crystal; symmetry; case; method; remark; result; measured
Ni4PtSi3; R3; -; MACE-MPA-0 (machine-learned potential); -; "elastic constant C11 202.8 GPa; elastic constant C12 153.2 GPa; elastic constant C13 111.2 GPa; elastic constant C33 235.2 GPa; elastic constant C44 -33.33 GPa"; -
SrTiO3; #160; -; GGA-PBE; without LO-TO splitting; highest zone-center phonon frequency 543 cm⁻¹; SrTiO3 (cubic perovskite, Pm-3m): highest zone-centre phonon = 546 cm⁻¹ (earlier experimental reports)
ordered In0.5Al0.5N; #156; -; GGA-PBEsol; -; volume 12.9 Å³ per atom; -
InVTe4; #187; ferromagnetically ordered; LDA; -; "density of states within about 0.4 eV of the Fermi level 0.757 states/eV per atom; largest spin moment on one atom 0.003 μB"; -
HfNbTiN3; #156; -; PET-OMat-S (machine-learned potential); -; volume 10.8 Å³ per atom; -
Cs2GeF6; #225; -; GGA-PBE; -; static dielectric constant 6.0; -
TiVC2; #47; -; PET-MAD-S 1.6 (machine-learned potential); -; lowest optical phonon at the zone centre (negative if imaginary) -299.8 cm⁻¹; -
BiSb3S3Te3; #160; -; PET-OMat-S+D3(BJ) (machine-learned potential); -; lowest optical phonon at the zone centre (negative if imaginary) 13.12 cm⁻¹; -
AlInO3; #167; -; GGA-PBE; -; bulk modulus 180 GPa; -
FePI; #31; +1% [010] uniaxial strain; revPBE; -; "energy relative to the unstrained cell 0.521 meV/atom; uniaxial stress, positive in tension 0.768 GPa"; -
GaAlAs2; Cm; P3m1 order; GGA-PBE; -; energy relative to the Pmn21 order -0.181 meV/atom; -
LuTbTe2; #166; -; PET-OMat-S (machine-learned potential); without LO-TO splitting; highest zone-center phonon frequency 147 cm⁻¹; -
Cs2CuInI6; Fm-3m; -; WC; -; computed band gap 0.00 eV; -
PtPdAuCd; #10; -1.5% biaxial strain parallel to (001); GGA-PBEsol; -; "longest distance from Au to its first shell of neighbours 2.853 Å; strain normal to the (001) plane 1.423 %"; -
Mn6GaSnC2; #123; -; SevenNet-0 (machine-learned potential); -; formation energy -0.11 eV per atom; -
ordered W0.5Mo0.5Se2; #164; +1.5% biaxial strain parallel to (0001); PBE+D3(BJ); -; "lattice constant a 3.329 Å; lattice constant c 25.37 Å; density 8.128 g/cm³; mean distance to the nearest neighbour 2.542 Å; shortest distance from W to its first shell of neighbours 2.545 Å; longest distance from W to its first shell of neighbours 2.545 Å"; -